formula; space group; case; method; remark; result; lab value
Sc3C2; R-3c; -; PET-OMAD-S (machine-learned potential); -; formation energy -0.49 eV/atom; -
LaPt2Au; P4/mmm, #123; -; vdW-DF3-opt1; -; volume 19.2 Å³/atom; -
ZrS3; P2_1/m, #11; -3.6% biaxial strain in the (001) plane; HSE06+D3(BJ); -; calculated smallest direct gap 1.529 eV; unstrained ZrS3 (ZrSe3 type, P21/m): smallest direct gap 2.57 eV (single crystal, E perpendicular to b, optical absorption)
RbIn4I5; I4/m, #87; +1.5% biaxial strain in the (001) plane; PET-OMAD-S (machine-learned potential); without LO-TO splitting; highest zone-center phonon 116 cm-1; -
ScInAl2N4; R-3m, #166; at 2.5 GPa; r²SCAN; -; "lattice constant a 3.047 Å; lattice constant c 29.97 Å; density 5.578 g/cm³; mean distance to the nearest neighbour 2.119 Å; shortest distance from Al to its first shell of neighbours 2.076 Å; longest distance from Al to its first shell of neighbours 2.085 Å"; -
Ca3AsBrCl2; P4/mmm; -; r²SCAN; -; electron effective mass 0.42 m_e; -
ilmenite-type CaPbO3; R-3; -; HSE06; -; formation energy -1.75 eV/atom; -
Au2B; Pnnm, #58; -; HSE06; -; formation energy 0.60 eV/atom; -
InGaAl2N4; Amm2, #38; -1.5% biaxial strain in the (001) plane, other dimensions held; r²SCAN; -; "energy relative to the unstrained cell 7.430 meV/atom; mean in-plane stress, positive in tension -6.571 GPa"; -
GaWO4F; P4/nmm, #129; -; PBEsol; -; "elastic constant C33 116.3 GPa; elastic constant C44 36.82 GPa; highest zone-centre vibration of the computed cell 1014 cm⁻¹; Poisson's ratio (Hill average) 0.300; longitudinal speed of sound in a polycrystal 5.197 km/s; transverse speed of sound in a polycrystal 2.778 km/s"; -
CaSnO3; Cmcm; -; r²SCAN; -; "lattice constant a 3.124 Å; lattice constant b 10.35 Å; lattice constant c 7.534 Å; density 5.638 g/cm³; mean distance to the nearest neighbour 2.124 Å"; CaSnO3 (perovskite type, Pnma): density 5.572 g/cm³ (X-ray cell volume)
ordered Mg0.5Hg0.5Se; I-42d, #122; -; HSE06; -; calculated smallest direct gap 1.668 eV; -
ordered Mo0.75W0.25N; P-6m2, #187; +1.6% uniaxial strain along [11-20]; PBEsol; -; "density of states within about 0.2 eV of the Fermi level 0.529 states/eV per atom; energy relative to the unstrained cell 4.250 meV/atom; uniaxial stress, positive in tension 8.411 GPa"; -
K2PtS2; Cmc2_1, #36; -; r2SCAN+D3(BJ)-ATM; -; "lowest optical phonon at the zone centre (negative if imaginary) 22.24 cm⁻¹; mean electronic relative permittivity 4.885; long-wavelength refractive index (mean over directions) 2.210"; -
SbAlF6; R-3, #148; -; r²SCAN; -; electron effective mass 0.98 m_e; -
TiIrHgAl; F-43m, #216; -; PBEsol; -; formation energy -0.36 eV/atom; -
NiAs-type BaO; P6_3/mmc, #194; -2.4% uniaxial strain along [1-100]; SG4; -; "energy relative to the unstrained cell 2.774 meV/atom; uniaxial stress, positive in tension -1.705 GPa"; -
MgRhPtAl; F-43m, #216; -; rVV10; -; volume 14.8 Å³/atom; -
MgLaScIn; F-43m; -; PET-OMAD-S (machine-learned potential); -; bulk modulus 50 GPa; -
SrNiSn2Ge; I4mm, #107; -; HSE06; -; formation energy -0.45 eV/atom; -
Ba2IrZnN; P4/mmm; -; PBEsol; -; density of states within about 0.2 eV of the Fermi level 0.443 states/eV per atom; -
AgInTe2O8; C2/m, #12; +1.5% biaxial strain in the (001) plane; PBEsol; -; calculated smallest direct gap 0.660 eV; -
B4 MgSe; -; +1.5% uniaxial strain along [1-100]; ωB97X; -; calculated band gap 7.97 eV; unstrained MgSe (zinc blende, F-43m): band gap 4.05 eV (300 K)
ordered In0.5Ga0.5N; R-3m, #166; -; LDA; -; volume 10.7 Å³/atom; -
TaSbV2O10; Amm2, #38; -; DD-PBE0+SOC; -; calculated smallest direct gap 3.741 eV; -
YAu2Mg2; I4/mmm, #139; on the lattice of YAu2Al2; HSE06; -; calculated band gap 0.00 eV; -
ZrPt3S8; P-3m1, #164; on the lattice of Hf3ZrS8; r2SCAN+D3(BJ); -; "mean distance to the nearest neighbour 2.437 Å; mean distance from the Pt site to its 6 nearest neighbours 2.424 Å"; -
rhombohedral BaTiO3; R3m, #160; -0.8% uniaxial strain along [1-100]; PET-OMat-S+D3(BJ) (machine-learned potential); -; volume 13.1 Å³/atom; unstrained BaTiO3 (R3m): volume 12.83 Å³/atom (diffraction)
MgB2Se4; I4/m, #87; -; r2SCAN+D3(BJ)-ATM; -; hole mass (harmonic mean over directions) 0.549 m_e; -
SrAg2Y; Fm-3m, #225; on the lattice of SrMg2Y; r²SCAN; -; "density of states within about 0.2 eV of the Fermi level 0.884 states/eV per atom; mean Fermi velocity 5.041 10⁵ m/s; Drude plasma energy (mean over directions) 4.897 eV; resistivity times mean free path, ρλ (mean over directions) 12.43 10⁻¹⁶ Ω m²"; -
BiScSeTe2; R-3m, #166; -; HSE06; -; calculated smallest direct gap 1.165 eV; -
Ca2AgGa; P4/mmm, #123; -; HSE06; -; lowest optical phonon at the zone centre (negative if imaginary) 23.45 cm⁻¹; -